Simulation summary

When trigonal Hg$_{2}$Zn$_{2}$Se$_{2}$TeS [P3m1] is calculated with Stillinger-Weber (force field) (remark: without LO-TO splitting), the highest optical phonon frequency at Γ is 403 cm^-1.
When Al0.5Ga1.5O3 (alloy, monoclinic beta, C2/m) is measured, the band gap is 5.15 eV (film, XPS energy loss onset). When monoclinic Ga$_{3}$AlO$_{6}$ [Cm] (-1% uniaxial strain along [010]) is calculated with revPBE+D3(BJ), the calculated E$_{g}$ is 2.82 eV.
We ran r2SCAN meta-GGA on B32 LiGa and found that its lowest zone-centre optic mode frequency (negative when imaginary) is 179.2 cm^-1.
When orthorhombic InAlPAs [Pmm2] (+1% uniaxial strain along [100]) is calculated with DFT (PBEsol), the longest center-to-vertex distance in the As coordination polyhedron is 2.606 Å and the average Poisson strain is -0.280 %.
When tetragonal Sm$_{2}$NbVO$_{8}$ [I$\bar{4}$] is calculated with SevenNet-0 (machine-learned potential), the bulk modulus B is 124 GPa.
Experimentally, Ru (A3, P63/mmc) has a Debye temperature of 580 K. Experimentally, Ru (P63/mmc) has a longitudinal speed of sound of 6530 m/s. Experimentally, Ru (hcp, P63/mmc) has a Poisson's ratio of 0.25 and a transverse speed of sound of 3740 m/s, or 3.74 km/s. We ran r2SCAN meta-GGA on face-centered cubic Ru and found that its stiffness matrix element C44 is 268.6 GPa, its Poisson's ratio from the Hill-averaged bulk and shear moduli is 0.247, its longitudinal wave velocity of the polycrystalline aggregate is 6.981 km s⁻¹, its polycrystalline transverse sound velocity is 4.047 km s⁻¹ and its θ$_{D}$ from the mean sound velocity is 560.9 K.
When cubic LiZnN [F$\bar{4}$3m] (+0.8% biaxial strain in the (110) plane) is calculated with CHGNet 0.3.0 (machine-learned potential), the strain-induced change in total energy is 0.549 meV atom⁻¹ and the mean in-plane stress σ$_{∥}$ (positive = tensile) is 1.224 GPa.
We ran rev-vdW-DF2 on Mn2AsCl [P4mm] (remark: not the ground state) and found that its ρ$_{calc}$ is 5.208 g/cc, its mean distance to the closest neighbouring atom is 2.322 Å, its unit cell dimension a is 3.497 Å, its c-axis length is 5.741 Å and its Mn-site bond length averaged over the 8 nearest neighbours is 2.410 Å.
When tetragonal Cs$_{3}$Rb$_{2}$Cl$_{5}$ [P4/mmm] is calculated with DFT (PBE), the ΔH$_{f}$ is -1.95 eV/atom.
When trigonal NbSn$_{2}$S$_{6}$ [P$\bar{3}$m1] is calculated with rev-vdW-DF2, the average volume per atom is 21.6 Å3/atom.
We ran PET-OMAD-S (machine-learned potential) on rhombohedral MgPbSSe [R3m] (-2.4% biaxial strain in the (11-20) plane, other dimensions held) and found that its strain-induced change in total energy is 12.21 meV atom⁻¹ and its mean in-plane stress σ$_{∥}$ (positive = tensile) is -3.788 GPa.
When monoclinic ZrGeSiO$_{6}$ [P2] (at 10 GPa) is calculated with r2SCAN meta-GGA, the calculated direct gap E$_{g}$,dir is 5.344 eV.
When rhombohedral Li$_{2}$NbBiO$_{6}$ [R3] (R3 order with 50% unlike pairs) is calculated with DFT (PBEsol), the E − E(R3 order, 46% unlike pairs) is 83.78 meV atom⁻¹.
When InAl2As3 [I-4m2] is calculated with DFT-LDA, the stiffness matrix element C33 is 99.46 GPa and the stiffness matrix element C44 is 46.60 GPa.
When rhombohedral Mg$_{2}$SSe [R3m] is calculated with SevenNet-0 (machine-learned potential), the stiffness matrix element C44 is 14.89 GPa.
Measurements on unstrained InP (sphalerite, F-43m) find a band gap of 1.35 eV (at Γ). When InP (+0.8% uniaxial strain along [001]) is calculated with GW (G₀W₀@PBE), the calculated direct gap E$_{g}$,dir is 1.135 eV.
We ran PET-MAD-S 1.6+D3(BJ) (machine-learned potential) on rhombohedral NaLiTiMoO$_{6}$ [R3] and found that its average volume per atom is 10.7 Å3/atom.
Experimentally, Ba2PbO4 (I4/mmm) has a = 4.305, c = 13.273 Å and a density of 7.34 g/cm³ (tetragonal). We ran DFT (PBE) on Ruddlesden-Popper Ba2PbO4 [I4/mmm] and found that its unit cell dimension a is 4.392 Å, its c-axis length is 13.42 Å, its ρ$_{calc}$ is 7.000 g/cc and its mean distance to the closest neighbouring atom is 2.305 Å.
When cubic Ba$_{2}$SbTaO$_{6}$ [Fm$\bar{3}$m] (at 10 GPa) is calculated with DFT-LDA, the average volume per atom is 14.0 Å3/atom.
When orthorhombic Al$_{4}$P$_{2}$BiSb [Pmm2] (+1.2% uniaxial strain along [010]) is calculated with MACE-MPA-0 (machine-learned potential), the average volume per atom is 25.6 Å3/atom.
When Cu3AsSe3S [R3m] is calculated with PET-OMat-S (machine-learned potential), the ΔH$_{f}$ is -0.03 eV/atom.
When PbSrHf2O6 [P-6m2] (on the lattice of PbSrPt2O6) is calculated with r2SCAN meta-GGA, the mean distance to the closest neighbouring atom is 2.197 Å and the Hf-site bond length averaged over the 6 nearest neighbours is 2.066 Å.
We ran DFT (PBEsol) on TiCrAlC [P3m1] and found that its calculated E$_{g}$ is 0.00 eV.
We ran MACE-MPA-0 (machine-learned potential) on monoclinic W$_{3}$MoSi$_{8}$ [C2/m] and found that its average volume per atom is 13.5 Å3/atom.
As measured, unstrained GeO2 (rutile, P42/mnm) has a band gap of 4.6 eV. We ran HSE06@PBE on rutile GeO$_{2}$ [P4$_{2}$/mnm] (+2.25% shear strain between [110] and [001]) and found that its calculated E$_{g}$ is 3.43 eV.
Measurements on unstrained NbTe2 (C2/m) find a volume of 26.20 Å³/atom (diffraction). We ran optB88-vdW on monoclinic NbTe$_{2}$ [C2/m] (-0.8% biaxial strain in the (001) plane) and found that its average volume per atom is 27.8 Å3/atom.
We ran rSCAN on trigonal VW$_{2}$MoS$_{8}$ [P3m1] (at 2 GPa) and found that its average DOS within approximately ±0.4 eV of the Fermi level is 0.089 states/eV per atom, its degree of spin polarisation around E$_{F}$ is -39.80 % and its largest atomic spin magnetic moment is 0.912 Bohr magnetons.
When rhombohedral ScGaAl$_{2}$O$_{6}$ [R3] is calculated with MACE-MPA-0+D3(BJ) (machine-learned potential) (remark: without LO-TO splitting), the highest optical phonon frequency at Γ is 694 cm^-1.
When rhombohedral InGaSe$_{2}$ [R3m] is calculated with PBEsol+D3(BJ), the m$_{h}$* (harmonic average over directions) is 0.101 m₀, the arithmetic mean of the Voigt and Reuss shear moduli is 20.99 GPa, the isotropic Young's modulus in the Voigt–Reuss–Hill (VRH) scheme is 52.84 GPa, the stiffness matrix element C11 is 81.19 GPa and the stiffness matrix element C12 is 25.83 GPa.
When In4S3Te3 [C2/m] (+1% biaxial strain in the (100) plane) is calculated with r2SCAN+rVV10, the longest center-to-vertex distance in the Te coordination polyhedron is 3.115 Å and the out-of-plane strain normal to (100) is -1.048 %.
When monoclinic Zr$_{4}$Co$_{2}$In$_{5}$ [P2/m] (-1.5% biaxial strain in the (001) plane) is calculated with DFT (PBE), the average volume per atom is 20.3 Å3/atom.
When orthorhombic SnSi$_{3}$Ge$_{4}$ [Pmm2] (+2% biaxial strain in the (001) plane, other dimensions held) is calculated with DFT (PBE) (remark: without LO-TO splitting), the highest optical phonon frequency at Γ is 372 cm^-1.